Computed values

[PET-OMat-S (machine-learned potential)] Au6NiPd (I4/mmm), (001)-plane biaxial strain: +2%: volume per atom = 16.8 Å³/atom
[GGA-PBEsol] MnV5B8 (C2): volume per atom = 8.2 Å³/atom
[SevenNet-l3i5 (machine-learned potential)] LiAgBa2Te2F2 (P-4m2): volume per atom = 25.6 Å³/atom
[HISS] cubic perovskite PuBaO3: volume per atom = 16.8 Å³/atom; vs lab value: PuBaO3 (Pnma): volume 16.84 Å³/atom (diffraction)
[HSE] Cu7Pd3 (C2/m), -1.2% [001] uniaxial strain: volume per atom = 12.9 Å³/atom
[PET-OMat-S (machine-learned potential)] Sc4AgNi2Li (R-3m): volume per atom = 17.7 Å³/atom
[GGA-PBEsol] In2NiIr2Ti3Si (Amm2), Pm configuration, 55% heteroatomic pairs: volume per atom = 15.3 Å³/atom
[LDA] MnLi2Cl4 (I-42m): volume per atom = 21.2 Å³/atom
[GGA-PBEsol] 2H-LiTaS2 (P63/mmc): volume per atom = 15.4 Å³/atom
[r²SCAN+D3(BJ)] CuN2 (R-3m): volume per atom = 8.9 Å³/atom
[GGA-PBEsol] B6PBi3Sb2 (P3m1), +0.8% [1-100] uniaxial strain: volume per atom = 18.1 Å³/atom
[MACE-MPA-0 (machine-learned potential)] Ca2AgSbS4 (Imma), Imma order with 46% unlike pairs: volume per atom = 22.8 Å³/atom
[GGA-PBEsol] AlAg2BaTe4 (I-42m): volume per atom = 30.4 Å³/atom
[rev-vdW-DF2] Sn2MgCl6 (C2/m): volume per atom = 26.5 Å³/atom
[MACE-MPA-0 (machine-learned potential)] SnHgAg2S2Se2 (P1), P1 configuration, 50% heteroatomic pairs: volume per atom = 27.4 Å³/atom
[EAM (force field)] Ni8PdAu3 (P-6m2): volume per atom = 13.1 Å³/atom
[r²SCAN] Au2Ca5 (C2/c): volume per atom = 31.8 Å³/atom; vs lab value: volume 31.50 Å³/atom (diffraction)
[HSE] Mn4NbTi (P-3m1): volume per atom = 12.4 Å³/atom
[GGA-PBEsol] LaRu4Sb12 (Im-3): volume per atom = 23.4 Å³/atom
[r²SCAN] NbTaB4 (Immm): volume per atom = 9.2 Å³/atom
[LDA] MgGe2 (P42/mnm): volume per atom = 23.6 Å³/atom
[PET-OMat-S (machine-learned potential)] Ca2Co2N3 (C2/m), at 5 GPa: volume per atom = 12.2 Å³/atom
[vdW-DF3-opt2] C5H5Br2N (Pca21), pressure: 4.5 GPa: volume per atom = 10.7 Å³/atom; vs lab value: C5H5Br2N (Pca21) at ambient pressure: volume 13.58 Å³/atom (297 K, diffraction)
[PET-OMat-S (machine-learned potential)] NiFe7 (Pmmm): volume per atom = 11.5 Å³/atom
[SevenNet-0 (machine-learned potential)] MgTlSbBr6 (P312): volume per atom = 36.6 Å³/atom
[rev-vdW-DF2] Ge8SiC7 (P3m1), pressure: 0.5 GPa: volume per atom = 13.7 Å³/atom
[PET-MAD-S 1.6 (machine-learned potential)] Ga3In5N4As4 (R3m): volume per atom = 19.6 Å³/atom
[GGA-PBEsol] FeNb3Y2Ge4 (C222): volume per atom = 18.4 Å³/atom
[GGA-PBEsol] Pb3Ge3S2Se4 (P-3m1): volume per atom = 23.8 Å³/atom
[SG4] ZnMgSe2 (Pmn21): volume per atom = 24.2 Å³/atom
[r²SCAN+rVV10] ZrTi3Co2Ge2 (Pm): volume per atom = 15.4 Å³/atom
[GGA-PBEsol] Pd3Si4 (C2/m), (100)-plane biaxial strain: +1%: volume per atom = 15.6 Å³/atom